{"formula": "Ga2O3", "sg": "No. 147", "case": "no spin", "xc": "r²SCAN+rVV10", "volume [Å³/atom]": 10.8, "experimental value": "Ga2O3 (C2/m): volume = 10.44 Å³/atom (273 K, diffraction)"}
{"formula": "Hf4AsN4Te", "sg": "No. 187", "case": "(0001)-oriented surface", "xc": "r2SCAN", "work function [eV]": 5.47}
{"formula": "LiCuAl2S4", "sg": "No. 7", "xc": "r2SCAN", "r2SCAN electronic dielectric constant": 4.94}
{"formula": "CaMgW2N4", "sg": "No. 164", "xc": "DD-r²SCANH with spin-orbit coupling", "DD-r²SCANH Eg(min. direct) − Eg(fundamental) [eV]": 0.59}
{"formula": "FeGa3O6", "sg": "No. 11", "xc": "r²SCAN+U", "volume [Å³/atom]": 10.7}
{"formula": "PdIn7V7O28(SO4)", "sg": "No. 1", "xc": "r²SCANh", "theoretical density [g/cm³]": 4.67, "energy above the lowest-energy combination of other phases [meV atom⁻¹]": 29}
{"formula": "Ga4Ge3O12", "sg": "Pnma", "xc": "HSE06", "minimum vertical separation between the two lowest conduction bands near the CBM (HSE06, up to 5 eV) [eV]": 0.52}
{"formula": "marcasite LiO2", "sg": "Pnnm", "xc": "r²SCAN+rVV10", "formation enthalpy [eV per atom]": -1.04}
{"formula": "AgHgI2", "sg": "No. 2", "case": "(010)-oriented surface", "xc": "r²SCAN+rVV10", "ionisation energy [eV]": 6.06}
{"formula": "KCuO", "sg": "I4/mmm", "xc": "the study of doping limits (r²SCAN, against HSE06's band edges)", "E_pin(p-type) − E_VBM [eV]": -0.62, "n-type doping limit below the CBM [eV]": -0.09}
{"formula": "Nb2ReRuAu2", "sg": "No. 99", "xc": "r2SCAN", "volume [Å³/atom]": 16.6}
{"formula": "NaCuAl2Si", "sg": "No. 129", "xc": "r2SCAN", "formation enthalpy [eV per atom]": -0.09}
{"formula": "Co2AlTe", "sg": "I4/mmm", "xc": "r2SCAN", "volume [Å³/atom]": 17.0}
{"formula": "ThCr2Si2-type BaRu2As2", "case": "(001)-oriented surface, slab: large", "xc": "r2SCAN", "meta-GGA (r2SCAN) adsorption energy for *C [eV]": 2.81, "meta-GGA (r2SCAN) adsorption energy for *O [eV]": -0.46, "E_ads(C) − E_ads(O) (r2SCAN) [eV]": 3.27}
{"formula": "strontium hexaaluminate (SrAl12O19)", "case": "H interstitial (H(i))", "xc": "r2SCAN", "single-atom hydrogen binding energy in the host [eV]": -3.40, "relaxation volume Ω_rel of an interstitial hydrogen atom [Å^3]": 6.0, "net spin moment change of the simulation cell after inserting one hydrogen atom [Bohr magnetons]": 1}
{"formula": "Ta2Co3Be", "sg": "No. 194", "xc": "r2SCAN", "volume [Å³/atom]": 12.1}
{"formula": "CsHf3N4", "sg": "No. 166", "xc": "r2SCAN", "B0 [GPa]": 154}
{"formula": "Li3Mg2Zn7In3Se2S13", "sg": "No. 1", "xc": "r2SCAN", "shear modulus G [GPa]": 24, "modulus of elasticity [GPa]": 64}
{"formula": "Zr15Co13Bi15", "sg": "No. 160", "xc": "r2SCAN", "formation enthalpy [eV per atom]": -0.41}
{"formula": "orthorhombic Sr2Ge", "case": "(001)-oriented surface", "xc": "r2SCAN", "ionisation energy [eV]": 2.47}
{"formula": "CsScS2", "sg": "No. 166", "case": "(10-14)-oriented surface", "xc": "r²SCAN+rVV10", "surface energy per unit area [J/m^2]": 0.40}
{"formula": "CuGaSi2O6", "sg": "No. 15", "xc": "the study of doping limits (r²SCAN, against HSE06's band edges)", "n-type doping limit below the CBM [eV]": 3.16}
{"formula": "Y2Ni4Ga3", "sg": "No. 64", "case": "(011)-oriented surface, no spin", "xc": "r2SCAN", "surface energy per unit area [J/m^2]": 1.52}
{"formula": "Al5Ge", "sg": "No. 65", "case": "(110)-oriented surface", "xc": "r2SCAN", "work function [eV]": 4.37}